Calculated properties

Formula, Symmetry, Case, expt., Method, Remark, Calculated Eg [eV]
orthorhombic Mn₂Pd₅Zn, Pbam, -, -, r²SCAN, -, 0.00
RbIO4, I41/a, -, -, r²SCAN, -, 3.26
orthorhombic Ca₃C₃Cl₂, Cmcm, -, -, GW (G0W0@HSE06), -, 2.91
monoclinic Zn₃Te₂S, Cc, -, -, G0W0 with spin-orbit coupling, -, 2.43
monoclinic NaYBeF₆, P2₁/m, -, -, G0W0 with spin-orbit coupling, -, 11.83
rhombohedral magnesium carbodiimide, R-3m, -, -, r2SCAN+rVV10, -, 4.24
rhombohedral BiAlO₃, -, -, -, HSE, -, 4.14
triclinic disodium tetratellurite, P-1, -, -, r²SCAN, -, 3.51
orthorhombic cadmium orthostannate, -, -, -, r²SCAN, -, 1.13
monoclinic Rh₄SiAs₃, Pm, -, -, r²SCAN, -, 0.00
triclinic Cs₂Li₂SiO₄, P-1, -, -, HSE, -, 5.53
orthorhombic Mg₂AsN₃, Cmc2₁, -, -, HSE, -, 4.10
Ca3PBr3, Pm-3m, -, -, r2SCAN+rVV10, -, 1.95
rhombohedral CdIn₄Sb₄S, R3m, -, -, HSE, -, 0.24
CoC6H2O4N2·4H2O, C2/c, -, -, HSE, -, 3.40
cubic ordered Sr₀.₂₅Ca₀.₇₅O, Pm-3m, -, -, HSE, -, 5.02
tetragonal Ti₃Re₂Ga, P4/mmm, -, -, r²SCAN, -, 0.00
cubic Li₂AgSb, F-43m, -, -, HSE, -, 0.84
Al2(PO4)(OH)3, C2/m, -, -, HSE, -, 7.40
monoclinic SrSiN₂, P2₁/c, -, "band gap = 4.2 eV (powder, diffuse reflectance)", HSE, -, 4.08
monoclinic Ba₈Mn₈O₂₁, Pm, -, -, HSE, -, 2.54
KFeTi3O8, Cm, -, -, r2SCAN+U, -, 2.74
orthorhombic Gd₃SbO₇, Cmcm, -, -, HSE, -, 4.63
ikunolite (Bi₄S₃), -, -, -, r2SCAN+rVV10, -, 0.00
orthorhombic Dy₃Cu₂Ga₃, Cmcm, -, -, r²SCAN, 4f levels left out, 0.00
monoclinic Gd₂MoO₆, -, -, "band gap = 3.28 eV (powder, absorption edge from reflection spectrum)", r2SCAN+U, -, 2.49
MgZr5N6, C2/m, -, -, r²SCAN, -, 0.00
fcc La, Fm-3m, no spin, "La (fcc, Fm-3m): band gap = 0 eV (a metal, no gap)", r²SCAN, -, 0.00
orthorhombic BeAl₂SiN₄, Pmn2₁, -, -, HSE, -, 6.39
orthorhombic Ba₅Mn₅O₁₄, Ama2, -, -, HSE, -, 2.94
antifluorite dipotassium telluride, -, -, -, HSE, -, 3.00
wurtzite aluminium nitride, P6₃mc, -, "band gap = 6.2 eV (wurtzite, 300 K, direct)", HSE, -, 5.63